DFT results

Compound & Symmetry & System & experimental value & Method & Remark & Result \\
\hline
CsCl3 & R-3m & same cell size and shape as CsBr3 & - & HISS & - & calculated smallest direct gap 4.833 eV \\
ordered In0.25Ga0.75P & P3m1 & - & - & PBEsol & - & calculated smallest direct gap 0.830 eV \\
BaCaMgTe3 & Cmcm & biaxial ε_∥ = -1.5%, (100) plane & - & HSEsol & - & calculated smallest direct gap 2.209 eV \\
MgTiSe3 & R-3 & same cell size and shape as MgSiSe3 & - & PBEsol+SOC & doubtful: the gap is so narrow that the bands may be crossed or inverted & calculated smallest direct gap 0.480 eV \\
zinc tantalate & C2/m & same cell size and shape as CdTa2O6 & unstrained ZnTa2O6 (Pbcn): band gap = 4.36 eV & MS-B86bl & - & calculated smallest direct gap 4.229 eV \\
HgPbSSe & P63mc & - & - & HSE06 & - & calculated smallest direct gap 1.293 eV \\
ordered Mg0.6Zn0.4O & R-3m & at 6 GPa & - & HSE06 & - & calculated smallest direct gap 4.969 eV \\
ordered Cs0.5K1.5Te & P-4m2 & same cell size and shape as CsK3Se2 & - & TASK & - & calculated smallest direct gap 4.635 eV \\
ZrSnO4 & I-4m2 & - & - & GLLB-SC & - & calculated smallest direct gap 6.244 eV \\
LaLuCu2O2Se2 & P4mm & uniaxially strained by -2.4% along [100], zero transverse strain & - & HSE06 & - & calculated smallest direct gap 2.175 eV \\
ZB gallium(III) arsenide & - & - & band gap = 1.43 eV (sphalerite, at Γ) & N12-SX & - & calculated smallest direct gap 1.384 eV \\
PbMg3SeTe3 & P3m1 & - & - & r2SCAN & - & calculated smallest direct gap 1.976 eV \\
BSH & P21/m & - & - & evGW@r2SCAN & - & calculated smallest direct gap 6.217 eV \\
ordered YSc0.5In0.5N2 & Pmmm & - & - & LAK & - & calculated smallest direct gap 1.378 eV \\
ordered KLiSe0.5Te0.5 & P4mm & - & - & r2SCAN & - & calculated smallest direct gap 3.014 eV \\
ordered BeSnP1.5As0.5 & C2 & - & - & LDA (VWN) & - & calculated smallest direct gap 0.908 eV \\
silicon disulfide & P42/mnm & - & - & HSE06 & - & calculated smallest direct gap 0.868 eV \\
In2GaAlP4 & Pm & -3% uniaxial strain along [010] & - & HSE06 & - & calculated smallest direct gap 1.706 eV; energy relative to the unstrained cell 7.609 meV/atom; uniaxial stress, positive in tension -3.567 GPa \\
RuAl2 & Fddd & - & - & r2SCAN & - & calculated smallest direct gap 1.327 eV \\
chalcopyrite magnesium silicon phosphide & I-42d & - & band gap = 2.34 eV (chalcopyrite, UV-vis-NIR transmittance) & GLLB-SC & - & calculated smallest direct gap 2.480 eV \\
Li2TaBiO6 & R3 & biaxial ε_∥ = +1%, (0001) plane & - & M06-HF & - & calculated smallest direct gap 9.563 eV \\
Sr2SSe & R3m & - & - & LC-ωPBE & - & calculated smallest direct gap 8.481 eV \\
Mg3Se2Te & Imm2 & - & - & HSE06 & - & calculated smallest direct gap 2.982 eV; hole mass (harmonic mean over directions) 0.701 m_e \\
SrCaAuSb & F-43m & under uniaxial strain of -0.75% in the [100] direction & - & r2SCAN & - & calculated smallest direct gap 0.784 eV \\
ordered La3CuSi0.5Ge0.5Se7 & P3 & uniaxially strained by -3.6% along [1-100], zero transverse strain & - & PBEsol & - & calculated smallest direct gap 1.291 eV \\
KRb2InF4 & Pm & - & - & HSE06 & - & calculated smallest direct gap 4.565 eV \\
LaRhTe & F-43m & - & - & PBEsol & - & calculated smallest direct gap 0.918 eV \\
Hg3TeS2 & C2 & - & - & HSE06 & - & calculated smallest direct gap 2.251 eV \\
Mg2HgZn2O5 & R3m & at 6 GPa & - & HSEsol & - & calculated smallest direct gap 1.134 eV \\
ordered Mg0.5Cd0.25Hg0.25Se & I-4 & - & - & r2SCAN & - & calculated smallest direct gap 1.617 eV \\
Li3Tl2Br5 & C2/m & - & - & r2SCAN & - & calculated smallest direct gap 3.893 eV \\
tetragonal scheelite BiVO4 & I41/a & - & - & GW (G0W0 from r2SCAN) & - & calculated smallest direct gap 3.528 eV \\